PBE predicts that full-Heusler Co₂GaMn (under uniaxial strain of +1.5% in the [110] direction) has a magnetization M of 1.03 Bohr magnetons per atom. When unstrained Co2GaMn (L21 full Heusler (Cu2MnAl type), Fm-3m) is measured, the saturation moment per atom is 1.012 μB (magnetometry).

WC predicts that CdCuO₂ in R3m has a magnetization M of 0.00 Bohr magnetons per atom.

rev-vdW-DF2 predicts that VMoSe4 in P21/m (on the lattice of WMoSe4) has a magnetization M of 0.12 Bohr magnetons per atom.

r²SCAN gives cubic O₃SrV in Pm-3m a magnetization M of 0.20 Bohr magnetons per atom.